With DFT-PBE, we obtain for the (11-20) AlScCTe surface [R3m] (film thickness 15.2 Å) (remark: doubtful: it includes the strain energy of another functional's geometry) a surface energy of 0.5 J/m2.
Calculations on the point defect Cu_{Mg} (site 1 of 3) in modified spinel magnesium orthosilicate (1 out of 8) with DFT-PBEsol yield a lattice constant a of 5.682 Å, a lattice constant b of 11.39 Å, a lattice constant c of 8.394 Å, a mean distance from the doped site to its 6 nearest neighbours of 2.094 Å and a change in volume per atom of 0.436 %.
Calculations on the (001) surface of rutile HfO2 [P42/mnm] (4.8 Å film) with DFT-HSE06 yield a calculated smallest direct gap of 3.900 eV. In experiments on bulk HfO2 (monoclinic, P21/c), the smallest direct gap is 5.61 eV (powder, 300 K, diffuse reflectance).
Calculations on ordered Hf0.75Zr0.25S2 [P-3m1] with DFT (LDA) yield a mean electron effective mass of 0.52 m_e.
With DFT-PBEsol, we obtain for a neutral Cu vacancy (site 4 of 4) in Cu6SnGe [Pmm2] (32-atom cell) a mean outward shift of the defect site's first shell of neighbours of -0.023 Å and a largest shift of a host atom of 0.091 Å.
With SevenNet-l3i5+D3(BJ) (machine-learned potential), we obtain for an atomically thin sheet of ordered CdI1.5Cl0.5 [R-3m] (1 layer thick) a formation energy of -0.9 eV/atom.
With DFT-PBEsol, we obtain for the (010) CoMgF4 surface [Cmmm] (film thickness 6.6 Å) a net magnetic moment of 0.5 μB/atom.
Calculations on MgZnSe2 [P3m1] with DFT-PBE yield a lattice constant a of 4.141 Å and a lattice constant c of 20.39 Å.